cesium strontium fluoride (CsSrF$_{3}$) [Pm$\bar{3}$m] was studied in PET-OMat-S (machine-learned potential), where its V/N equals 23 Å³/atom.
In3NPAs [P3m1] was studied in MACE-MPA-0 (machine-learned potential), where its V/N equals 24 Å³/atom.
HgAu [P6$_{3}$/mmc] was studied in PBE+D3(BJ), where its V/N equals 23 Å³/atom.
Within GGA-PBE, SbIn [C2/m] is found to have a V/N of 29 Å³/atom. Measurements on SbIn (F-43m) find a volume of 33.98 Å³/atom (diffraction).
cubic strontium stannate [Pm$\bar{3}$m] was studied in vdW-DF-C09, where its V/N equals 14 Å³/atom. Measurements on SrSnO3 (Pnma) find a volume of 13.07 Å³/atom (diffraction).
Within MACE-MPA-0 (machine-learned potential), BaCaFeNbO6 [F-43m] is found to have a V/N of 13 Å³/atom.
Within MACE-MPA-0+D3(BJ) (machine-learned potential), rutile-type ZrO2 [P42/mnm] (-1% biaxial strain in the (001) plane) is found to have a V/N of 13 Å³/atom. In the lab, unstrained ZrO2 (P21/c) shows a volume of 11.73 Å³/atom (298 K, diffraction).
Cs2HgSe2 [Pbam] was studied in PET-MAD-S 1.6+D3(BJ) (machine-learned potential), where its V/N equals 40 Å³/atom. When it is measured, the volume is 39.83 Å³/atom (100 K, diffraction).